First-principles data

compound  space group  case  functional  remark  result  expt.
PuRh3  Pm-3m  -  PBEsol  -  volume per atom 15.2 A^3/atom  volume = 16.51 Å³/atom (diffraction)
Sc2RhIn8  P4/mmm  neutral In interstitial, 33-atom cell  r²SCAN  -  DOS near E$_F$ (about ±0.4 eV) 0.401 states/eV per atom  -
spinel MnFe$_2$O$_4$  Fd-3m, No. 227  iron-site platinum, site fraction 1/8  r²SCAN  -  DOS near E$_F$ (about ±0.4 eV) 0.289 states/eV per atom; spin polarization P close to the Fermi level -59.12 %; total magnetic moment per cell 54 μB; maximum spin magnetic moment on a single atom 4.264 μB  -
Sc$_8$Sn$_3$GeN$_2$  Amm2, No. 38  -  HSE06  doubtful: it includes the strain energy of another functional's geometry  alloy formation enthalpy from the I4/mmm parent compounds Sc$_4$Sn$_2$N and Sc$_4$Ge$_2$N 11.38 meV per atom  -
(100)-oriented Mg$_2$ZrRh surface  I4/mmm, No. 139  6.4 Å slab  HISS  -  work function Φ 3.70 eV  -
Na$_3$POS$_3$  Cmc2$_1$, No. 36  neutral interstitial hydrogen, 32 atoms/cell  GW (G0W0 from r²SCAN)  -  calculated energy gap between occupied and unoccupied states 2.284 eV  -
YCoIn$_5$  P4/mmm, No. 123  neutral cobalt vacancy, 28 atoms/cell  r²SCAN  -  DOS near E$_F$ (about ±0.4 eV) 0.416 states/eV per atom  -
Ca$_6$HfSe$_6$S$_2$  I4/mmm, No. 139  -  LAK  doubtful: it includes the strain energy of another functional's geometry  alloy formation enthalpy from the Fm-3m parent compounds Ca$_6$HfS$_8$ and Ca$_6$HfSe$_8$ 10.31 meV per atom  -
(110)-oriented RhPd$_4$Ni$_4$ surface  I4/mmm, No. 139  16.8 Å slab  MACE-MPA-0 (machine-learned potential)  -  surface energy per unit area 1.60 J/m²  -
Rb$_3$KCl$_8$  P1, No. 1  -  PBEsol  -  formation energy -1.39 eV per atom  -
GeSb$_3$Se$_6$  P1, No. 1  antimony-site bismuth (site 2 of 3), site fraction 1/9  rVV10  doubtful: the cells may differ in a second way, such as a distortion that only some of them made, so their differences needn't come from the stated change  unit-cell edge length a 7.289 Å; lattice parameter b 7.130 Å; cell parameter along the c axis 7.859 Å; ⟨d$_{NN}$⟩ (dopant site, 3-fold coordination) 2.897 Å; volume change per atom -4.105 %  -
Zr$_4$GaPN$_2$  P-6m2, No. 187  nitrogen-site oxygen, site fraction 1/8  r²SCAN  -  substitution energy -1.12 eV  -